{"compound": "zinc blende cadmium monosulfide", "system": "applied [110]–[001] shear of +4.5%", "method": "HSE06", "computed direct gap E_g,dir [eV]": 1.802, "measured": "unstrained CdS (sphalerite, F-43m): band gap = 2.42 eV (298 K)"}
{"compound": "Cu2SiS2Te", "space_group": "Imm2", "system": "at 16 GPa", "method": "HSE06", "computed direct gap E_g,dir [eV]": 1.917}
{"compound": "AgIn2PSe2", "space_group": "No. 119", "system": "(001) plane strained biaxially by +1%, remaining dimensions unchanged", "method": "CAM-B3LYP", "computed direct gap E_g,dir [eV]": 3.357}
{"compound": "TiSnPtS6", "space_group": "R3", "system": "+1.2% biaxial strain in the (0001) plane", "method": "HSE06+D3(BJ)", "computed direct gap E_g,dir [eV]": 1.405, "elastic strain energy [meV atom⁻¹]": 2.732, "mean in-plane stress σ_∥ (positive = tensile) [GPa]": 1.870}
{"compound": "bixbyite diindium trioxide", "space_group": "No. 206", "system": "(111) biaxial strain, ε = +3%", "method": "HSE06", "computed direct gap E_g,dir [eV]": 2.384, "measured": "unstrained In2O3 (cubic bixbyite, Ia-3): band gap = 2.7 eV (single crystal, photoemission)"}
{"compound": "tetradymite (Bi2Te2S)", "space_group": "R-3m", "system": "-3% uniaxial strain along [11-20], other dimensions held", "method": "rVV10", "computed direct gap E_g,dir [eV]": 0.157, "measured": "unstrained Bi2Te2S (R-3m): band gap = 0.22 eV (polycrystal, from the Seebeck coefficient against temperature)"}
{"compound": "GeSi5C6", "space_group": "P31m", "method": "GFN1-xTB (tight binding)", "computed direct gap E_g,dir [eV]": 2.833}
{"compound": "Rb2PdH6", "space_group": "Fm-3m", "method": "rSCAN", "computed direct gap E_g,dir [eV]": 3.803}
{"compound": "Ba2InO3Br", "space_group": "No. 129", "system": "(001) biaxial strain, ε = -2%", "method": "GW (G0W0@HSE06)", "computed direct gap E_g,dir [eV]": 4.587}
{"compound": "Mg2AsSbO6", "space_group": "R-3", "method": "PBEsol", "computed direct gap E_g,dir [eV]": 1.869}
{"compound": "AlBN2", "space_group": "No. 115", "system": "(110) biaxial strain, ε = -0.75%", "method": "DD-r2SCANH", "computed direct gap E_g,dir [eV]": 5.120}
{"compound": "Ba2Ga2TaNbO10", "space_group": "P-1", "system": "+2.4% biaxial strain in the (001) plane", "method": "HSE06", "computed direct gap E_g,dir [eV]": 4.706}
{"compound": "In5P2As2Sb", "space_group": "Imm2", "method": "HSE06", "computed direct gap E_g,dir [eV]": 0.345}
{"compound": "rhombohedral barium metatitanate", "space_group": "No. 160", "system": "uniaxially strained by +2.25% along [11-20]", "method": "HSE06", "computed direct gap E_g,dir [eV]": 4.364, "measured": "unstrained BaTiO3 (P4mm): smallest direct gap = 3.05 eV (298 K, optical absorption)"}
{"compound": "Pb2ZnO2I2", "space_group": "No. 12", "method": "GW (G0W0@r2SCAN)", "computed direct gap E_g,dir [eV]": 3.476}
{"compound": "Al4P2AsSb", "space_group": "No. 160", "system": "(0001) biaxial strain, ε = -1.5%", "method": "r2SCAN50", "computed direct gap E_g,dir [eV]": 3.704}